Computed values

crystal	symmetry	method	volume [Å³/atom]	measured
orthorhombic Ba2BiSb2	Immm, no. 71	r2SCAN meta-GGA	37.3	volume 36.55 Å³/atom (293 K, diffraction)